Computed values

half-Heusler HfNiSn (space group F-43m), at 4 GPa
functional: PW91
computed band-gap energy: 0.40 eV
expt.: HfNiSn (half-Heusler, F-43m): band gap = 0.22 eV (approximate, undoped)

C2Ca-I, 15 GPa
functional: HSE06@PBE
computed band-gap energy: 1.79 eV

rock-salt SrSe (space group Fm-3m), at 2 GPa
functional: GW (G₀W₀@PBE)
computed band-gap energy: 3.36 eV
expt.: SrSe (Fm-3m) at ambient pressure: band gap = 3.81 eV (single crystal, optical spectra)

PtS (space group #131), 3 GPa
functional: GW (G₀W₀@PBE)
computed band-gap energy: 1.22 eV
expt.: PtS (P42/mmc) at ambient pressure: optical gap = 0.8 eV (300 K, direct)

AlAu2Hf (space group #225)
functional: DFT-LDA
computed band-gap energy: 0.00 eV

Li2ZrN2 (space group P-3m1), +1% uniaxial strain along [11-20]
functional: DFT-LDA
computed band-gap energy: 1.68 eV

HfZrN2 (space group P-6m2)
functional: DFT (r2SCAN)
computed band-gap energy: 0.00 eV

calcite-type BO3Sc, 3 GPa
functional: DFT (r2SCAN)
computed band-gap energy: 4.89 eV

BeS2Zn (space group #160)
functional: HSE06@PBE
computed band-gap energy: 3.89 eV

CdSnS2 (space group P-6m2)
functional: DFT (PBEsol)
computed band-gap energy: 0.00 eV

zinc-blende BP, uniaxial [111] strain of +1.5%, laterally clamped
functional: WC
computed band-gap energy: 1.14 eV
expt.: unstrained BP (adamantine, F-43m): band gap = 2.0 eV (300 K)

zinc-blende GeSi, +1% biaxial strain parallel to (001), zero out-of-plane strain
functional: BLYP
computed band-gap energy: 0.48 eV
expt.: Si0.5Ge0.5 (alloy, amorphous): optical gap = 1.45 eV (film, hydrogenated a-Si,Ge:H, about 50 at.% Ge, glow discharge, Tauc plot)